AlOs₃YSi (space group P6₃/mmc, hexagonal) was studied in GGA-PBE, where its enthalpy of formation equals -0.33 eV/atom.
B₄P₂AsSb (space group Pmm2, orthorhombic) (+1% uniaxial strain along [001]) was studied in GGA-PBEsol, where its calculated bandgap energy equals 0.55 eV.
Within r²SCAN, Mg₂AsF (space group R3̄m, rhombohedral) (at 10 GPa) is found to have a calculated bandgap energy of 1.58 eV.
YNbB4 (space group Pmmm) was studied in r²SCAN, where its electronic density of states near the Fermi level (within about 0.2 eV) equals 0.129 states/eV per atom.
A nanosheet of ordered Bi₂Se₀.₅Te₂.₅ (+3.6% uniaxial strain in its plane, at right angles to a shortest lattice vector) was studied in PBE+D3(BJ), where its calculated bandgap energy equals 0.61 eV.
Within r²SCAN, SnHfSr₂O₆ (space group I4/m, tetragonal) (-3% uniaxial strain along [110]) is found to have a calculated bandgap energy of 4.73 eV.
Mo₂WTaGe₄Si₄ (space group Imm2, orthorhombic) was studied in rSCAN, where its electronic density of states near the Fermi level (within about 0.4 eV) equals 0.274 states/eV per atom.
Within GGA-PBE, Ti (space group Fm-3m) is found to have a mean atomic volume of 17.3 Å³ per atom. In the lab, Ti (P63/mmc) shows a volume of 17.66 Å³/atom (diffraction).
Within r2SCAN+D3(BJ), ordered AlSe₀.₇₅S₀.₂₅ (space group P3m1, trigonal) (+1.6% biaxial strain in the (0001) plane) is found to have a directional harmonic mean hole mass ⟨1/m_h*⟩⁻¹ of 0.536 m0, an E(ε) − E(0) of 4.720 meV/atom and a mean in-plane stress (negative in compression) of 1.952 GPa.
Within DFT-LDA, GaAlYN₃ (space group P3m1, trigonal) (on the lattice of YScGaN3) is found to have a calculated bandgap energy of 1.07 eV.
Fe₃Si (space group Pm3̄m, cubic) was studied in vdW-DF-C09, where its net magnetic moment μ equals 1.52 μ_B/atom. When Fe3Si (DO3, Fm-3m) is measured, the saturation moment per atom is 1.2 μB (extrapolated to 0 K).
3C-SiC (+1% biaxial strain in the (001) plane) was studied in MACE-MPA-0 (machine-learned potential), where its mean atomic volume equals 10.7 Å³ per atom. In the lab, unstrained SiC (F-43m) shows a volume of 10.35 Å³/atom (diffraction).